Simulation summary

When B8 barium oxide ((11-20) plane strained biaxially by -1.6%) is calculated with rigid-ion Morse (force field), the volume is 21 Å³ per atom.

We ran PBEsol on the uranium copper antimonide UCuSb in P6$_{3}$/mmc, No. 194 (remark: doubtful: this method may have relaxed the cell to another structure than the given one; without LO-TO splitting) and found that its highest-frequency Γ mode without LO–TO splitting is 152 cm^-1.

We ran HSE06 on IrIn2BiO8 in Cmmm and found that its computed energy gap is 1.4 eV.

When MnPd5 in Amm2 (-0.75% uniaxial strain along [100]) is calculated with MACE-MPA-0 (machine-learned potential), the volume is 15 Å³ per atom.

We ran rVV10 on MgCo$_{4}$Zn$_{3}$ intermetallic in P4/mmm, No. 123 and found that its net magnetic moment μ is 0.6 μ_B/atom.

We ran revTPSS on PtNO$_{2}$F$_{6}$ in Cmmm, No. 65 and found that its net magnetic moment μ is 0.1 μ_B/atom.

We ran r2SCAN on PdNi5 in P-62m (on the lattice of MnNi5) and found that its electronic DOS in a window of about ±0.2 eV centered on the Fermi energy is 1.680 states/eV per atom, its spin polarization near the Fermi level is -84.40 % and its maximum spin magnetic moment on a single atom is 0.793 Bohr magnetons.

When Sr$_{4}$N$_{2}$HBr in R-3m, No. 166 is calculated with TASK (remark: doubtful), the direction-averaged hole mass m$_{h}$ (harmonic mean) is 3.556 m₀.

When delta-GaSe in P63mc (+1.2% uniaxial strain along [1-100]) is calculated with r2SCAN+D3(BJ), the volume is 25 Å³ per atom. As measured, unstrained GaSe (P63mc) has a volume of 24.41 Å³/atom (diffraction).

We ran r2SCAN+D3(BJ) on C$_{14}$H$_{8}$N$_{2}$ in P2$_{1}$, No. 4 (remark: doubtful: this method may have relaxed the cell to another structure than the given one) and found that its unit-cell parameter c is 11.49 angstrom and its theoretical density is 1.397 g/cm^3. Experiment gives it a = 3.78, b = 11.368, c = 12.089 Å (single crystal, 173 K, single-crystal diffraction, on the paper's own axes).

We ran CHGNet 0.3.0 (machine-learned potential) on Ag$_{3}$Zn$_{6}$Ga$_{2}$BO$_{12}$ in I222, No. 23 ((010) plane strained biaxially by +0.75%) and found that its volume is 12 Å³ per atom.

We ran r2SCAN on V2NbGa2 in P4/mbm and found that its C$_{33}$ is 256.2 GPa, its C$_{44}$ is 114.1 GPa, its Voigt-Reuss-Hill Poisson ratio ν$_{VRH}$ is 0.301, its polycrystalline longitudinal sound velocity is 6.094 km s⁻¹, its polycrystalline transverse sound velocity is 3.254 km s⁻¹ and its Debye temperature (elastic) is 439.9 K.

When nickeline (NiAs) in P63/mmc (+2.25% biaxial strain in the (0001) plane) is calculated with r2SCAN+SOC, the computed energy gap is 0.0 eV. Experimentally, unstrained NiAs (niccolite, P63/mmc) has a band gap of 0 eV (metallic, no gap).

We ran r2SCAN+D3(BJ) on germanium monosulfide (GeS) in Pmma, No. 51 and found that its power reflection coefficient at 589 nm is 16.84 %, its 589 nm refractive index is 2.356, its extinction coefficient at 589 nm is 0.263, its 193 nm refractive index is 2.119 and its extinction coefficient at 193 nm is 2.283. Measurements on GeS (Pnma) find a refractive index of 3.267 (at 589 nm).

We ran LDA on the zirconium manganese sulfide Zr$_{2}$MnS$_{4}$ in Fd-3m, No. 227 (spins antiparallel between neighbouring (001) planes) and found that its net magnetic moment μ is 0.0 μ_B/atom.

We ran HSE06 on C5FeS5 in C2/c and found that its m$_{e}$* is 3.02 m₀.

When ZrSSe in P63mc (on the lattice of SnSSe) is calculated with rev-vdW-DF2, the C$_{13}$ is 10.14 GPa, the C$_{33}$ is 40.52 GPa, the C$_{44}$ is 8.70 GPa and the Voigt-Reuss-Hill Poisson ratio ν$_{VRH}$ is 0.241.

When Cr$_{3}$Al$_{4}$ intermetallic in I4/mmm, No. 139 ((001) plane strained biaxially by -1.6%) is calculated with SCAN, the net magnetic moment μ is 0.3 μ_B/atom.

We ran OFR2 on ScNi$_{2}$Pt$_{2}$Au intermetallic in Imm2, No. 44 ((001) plane strained biaxially by +2.4%) and found that its electronic DOS in a window of about ±0.2 eV centered on the Fermi energy is 0.835 states/eV per atom.

When C$_{16}$H$_{14}$IN$_{3}$O$_{2}$ in P1, No. 1 is calculated with r2SCAN+D3(BJ), the formation energy from the elements is -0.1 eV per atom.

When the strontium zinc silicide Sr$_{3}$Zn$_{4}$Si$_{2}$ in C2/m, No. 12 ((001) in-plane biaxial strain of +2.25%, no out-of-plane cell relaxation) is calculated with SevenNet-0 (machine-learned potential), the elastic strain energy is 7.076 meV atom⁻¹ and the average in-plane stress (tensile positive) is 1.911 GPa.

We ran PET-OMAD-S (machine-learned potential) on the tungsten hafnium carbide WHf$_{4}$C$_{5}$ in R3m, No. 160 (remark: without LO-TO splitting) and found that its highest-frequency Γ mode without LO–TO splitting is 761 cm^-1.

When L10 titanium aluminide (+1% [001] uniaxial strain, lateral dimensions fixed) is calculated with HSE06, the computed energy gap is 0.0 eV. Experimentally, unstrained TiAl (phase not stated) has a band gap of 0 eV (metallic, no gap).

When InBiNb2O8 in I-4 is calculated with HSE06, the formation energy from the elements is -2.2 eV per atom.

We ran PBEsol on the barium tin bromide Ba$_{4}$SnBr$_{10}$ in I4/m, No. 87 and found that its formation energy from the elements is -2.1 eV per atom.

When SnZnGe2O6 in R3 is calculated with TM (remark: doubtful: it includes the strain energy of another functional's geometry), the formation energy from the elements is -1.6 eV per atom.

We ran optB88-vdW on Sc2Sb2S3Te3 in P2/m (remark: doubtful: it includes the strain energy of another functional's geometry) and found that its formation energy from the elements is -1.0 eV per atom.

When CdGeCl$_{4}$ in C2/m, No. 12 is calculated with rev-vdW-DF2, the VRH shear modulus G is 10.22 GPa, the isotropic Young's modulus in the Voigt–Reuss–Hill (VRH) scheme is 26.34 GPa and the Voigt-Reuss-Hill Poisson ratio ν$_{VRH}$ is 0.289.

When the lead rhodium sulfide PbRh$_{2}$S$_{6}$ in P-31m, No. 162 is calculated with HSE06, the volume is 19 Å³ per atom.

We ran HSE06 on Al2SnGeSb2Te8 in Pm and found that its computed energy gap is 0.4 eV.

We ran MACE-MPA-0 (machine-learned potential) on triiron silicide (Fe$_{3}$Si) in Fm-3m, No. 225 and found that its formation energy from the elements is -0.3 eV per atom. In the lab, it shows a formation enthalpy of -93.8 kJ/mol, or -0.243 eV/atom (298 K).

When In$_{4}$NPAs$_{2}$ in P3m1, No. 156 (under 1 GPa) is calculated with PBEsol, the volume is 24 Å³ per atom.